At the HSEsol level, P2Se5 (No. 14) shows a theoretical band gap of 2.06 eV.

According to optB88-vdW, Ba3Ta2Se9 (No. 14) has a theoretical band gap of 1.25 eV. In the lab, it shows a band gap of 1.6 eV (monoclinic Ba3TM2Se9 type, powder, 298 K, UV-vis diffuse reflectance).